- tetragonal AuNiSn [I4/mmm, No. 139]: PET-OMat-S (machine-learned potential) volume 18 Å^3/atom
- Ta2WMo3C3N3 [P31m]: DFT-PBEsol volume 10 Å^3/atom
- trigonal CrMoCN [P3m1, No. 156]: DFT-PBE (remark: doubtful) volume 9 Å^3/atom
- tetragonal ordered Mg$_{0.25}$Cd$_{0.5}$Zn$_{0.25}$Se [I-4, No. 82]: DFT-PBEsol volume 26 Å^3/atom
- trigonal In$_{3}$Al$_{3}$P$_{3}$Sb$_{2}$As [P31m, No. 157]: DFT (LDA) volume 25 Å^3/atom
- triclinic ordered Mo$_{0.5}$W$_{0.5}$VO$_{4}$ [P1, No. 1]: PET-OMat-S (machine-learned potential) (remark: doubtful) volume 11 Å^3/atom
- rhombohedral ordered LiCl$_{0.5}$I$_{0.5}$ [R-3m, No. 166]: DFT-PBE volume 22 Å^3/atom
- α-As$_{2}$Te$_{3}$ [C2/m, No. 12]: r2SCAN+D3(BJ) volume 29 Å^3/atom; vs expt.: volume = 28.35 Å³/atom (300 K, diffraction)
- Li8SbAsV2O12 [C2]: DFT-PBE (remark: not the ground state) volume 9 Å^3/atom
- Ti2C [R-3m]: PET-MAD-S 1.6 (machine-learned potential) volume 13 Å^3/atom
- 1T'-MoTe$_{2}$: DFT (LDA) volume 25 Å^3/atom; vs expt.: MoTe2 (P63/mmc): volume = 24.96 Å³/atom (diffraction)
- w-BN [P6$_{3}$mc, No. 186]: DFT (r2SCAN) volume 6 Å^3/atom; vs expt.: BN (F-43m): volume = 5.91 Å³/atom (diffraction)
- cubic CdF$_{2}$: PET-OMAD-S (machine-learned potential) volume 13 Å^3/atom; vs expt.: volume = 13.03 Å³/atom (diffraction)
- Sr3Ti2RuO9 [P-3m1]: optB88-vdW volume 12 Å^3/atom
- Y3InAlN5 [Imm2]: SevenNet-l3i5 (machine-learned potential) volume 13 Å^3/atom
- tetragonal ordered Ba$_{0.5}$Sr$_{0.5}$HfO$_{3}$ [P4/mmm, No. 123]: SevenNet-0 (machine-learned potential) volume 15 Å^3/atom
- NiAs-type MgTe: SevenNet-l3i5 (machine-learned potential) volume 27 Å^3/atom; vs expt.: MgTe (P63mc): volume = 32.42 Å³/atom (diffraction)
- rhombohedral GeSe [R3m, No. 160]: SevenNet-0 (machine-learned potential) volume 25 Å^3/atom; vs expt.: GeSe (Pnma): volume = 22.57 Å³/atom (diffraction)
- cubic NaLiZn$_{3}$Te$_{4}$ [P-43m, No. 215]: rSCAN volume 28 Å^3/atom
- AgF2 [P21/c]: PBE+D3(BJ) volume 15 Å^3/atom; vs expt.: AgF2 (Pbca): volume = 13.59 Å³/atom (diffraction)
- ilmenite-type LiNbO$_{3}$: MACE-MPA-0 (machine-learned potential) volume 12 Å^3/atom; vs expt.: volume = 11.26 Å³/atom (diffraction)
- trigonal ordered Si$_{0.5}$Ge$_{0.25}$Sn$_{0.25}$ [P3m1, No. 156]: SevenNet-l3i5 (machine-learned potential) volume 25 Å^3/atom
- Bi2InSbTe3Se3 [Cm]: PBE+D3(BJ) volume 30 Å^3/atom
- cubic MnCoFe$_{4}$O$_{8}$ [F-43m, No. 216]: SevenNet-0 (machine-learned potential) volume 11 Å^3/atom
- orthorhombic CuAlSnO$_{4}$ [Imma, No. 74]: DFT-PBEsol volume 11 Å^3/atom
- orthorhombic CdZn$_{2}$O$_{3}$ [Cmc2$_{1}$, No. 36]: DFT (LDA) volume 13 Å^3/atom
- orthorhombic Fe$_{2}$CoNi [Cmcm, No. 63]: DFT-PBE volume 12 Å^3/atom
- monoclinic TaVZr$_{2}$C$_{2}$N$_{2}$ [Pm, No. 6]: DFT-PBEsol volume 11 Å^3/atom
- monoclinic ordered TiGe$_{0.5}$Si$_{1.5}$ [C2, No. 5]: DFT (r2SCAN) volume 14 Å^3/atom
- BC8 Si: GFN1-xTB (tight binding) volume 20 Å^3/atom; vs expt.: volume = 18.26 Å³/atom (diffraction)
- orthorhombic Ag$_{2}$GeS$_{3}$ [Cmc2$_{1}$, No. 36]: DFT-PBE volume 23 Å^3/atom; vs expt.: volume = 22.06 Å³/atom (diffraction)
- orthorhombic ThWB$_{4}$ [Cmmm, No. 65]: PET-OMat-S (machine-learned potential) volume 11 Å^3/atom